TiAgZn2 in Fm-3m was studied in DFT-LDA, where its volume per atom equals 14.2 Å^3/atom. Within PET-OMAD-S (machine-learned potential), In$_{4}$PAs$_{2}$Sb in P$\bar{4}$m2 is found to have a volume per atom of 29.0 Å^3/atom. Within MACE-MPA-0 (machine-learned potential), Zr$_{3}$O$_{2}$S in P6$_{3}$/mmc is found to have a volume per atom of 14.7 Å^3/atom. Within GFN1-xTB (tight binding), B4P2AsSb in R3m is found to have a volume per atom of 13.4 Å^3/atom. Within HISS, Ni$_{2}$AgMo in I4/mmm is found to have a volume per atom of 13.0 Å^3/atom. Within optPBE-vdW, Ba4Tl3InSb4 in Cm is found to have a volume per atom of 39.8 Å^3/atom. Within PET-OMat-S+D3(BJ) (machine-learned potential), BaMgPH in P63mc is found to have a volume per atom of 22.5 Å^3/atom. Li$_{3}$SbSe$_{2}$S$_{2}$ in Fmm2 was studied in TPSSh, where its volume per atom equals 23.4 Å^3/atom. LaBa$_{3}$O$_{4}$ in C2/m (under biaxial strain of -1.5% in the (001) plane) was studied in SevenNet-0 (machine-learned potential), where its volume per atom equals 20.7 Å^3/atom. LiVTe2 in P63/mmc (+1% biaxial strain in the (0001) plane) was studied in DFT (PBEsol), where its volume per atom equals 21.1 Å^3/atom. Within r2SCAN meta-GGA, InSc$_{2}$F$_{7}$ in Cmmm is found to have a volume per atom of 14.3 Å^3/atom. Within r2SCAN+SOC, TaW3 in Immm (+2% biaxial strain in the (001) plane) is found to have a volume per atom of 16.7 Å^3/atom. Within PBE0, Al$_{4}$Se$_{5}$S in P1 is found to have a volume per atom of 24.7 Å^3/atom. Within rVV10, P$_{4}$SeS in P$\bar{1}$ is found to have a volume per atom of 23.4 Å^3/atom. NbSiSb in P4/nmm was studied in DFT-LDA, where its volume per atom equals 17.8 Å^3/atom. Zn$_{2}$LaP$_{2}$ in I4/mmm was studied in MS-B86bl, where its volume per atom equals 18.7 Å^3/atom. In$_{2}$ZrHfSc$_{4}$ in I4/mmm was studied in MS-B86bl, where its volume per atom equals 23.2 Å^3/atom. Within DFT-LDA, silicon monoselenide in P$\bar{1}$ is found to have a volume per atom of 24.8 Å^3/atom. WTi$_{4}$ in I4/m was studied in HSE06 hybrid DFT, where its volume per atom equals 17.0 Å^3/atom. Within HSE06 hybrid DFT, B$_{4}$PAs$_{2}$Sb in R3m (under biaxial strain of +0.5% in the (11$\bar{2}$0) plane) is found to have a volume per atom of 14.2 Å^3/atom. Measurements on KTaO3 (Pm-3m) find a volume of 12.69 Å³/atom (298 K, diffraction). potassium tantalate in Pm$\bar{3}$m was studied in DFT (PBEsol), where its volume per atom equals 12.7 Å^3/atom. Experimentally, ZnRb2O2 (P21/c) has a volume of 21.15 Å³/atom (diffraction). Within PBEsol+D3(BJ), ZnRb$_{2}$O$_{2}$ in I4/mmm is found to have a volume per atom of 20.9 Å^3/atom. Within r2SCAN meta-GGA, AlInTiHf in P4mm is found to have a volume per atom of 18.7 Å^3/atom. AlIr$_{4}$Ti$_{5}$ in P4/mmm was studied in r2SCAN meta-GGA, where its volume per atom equals 15.1 Å^3/atom.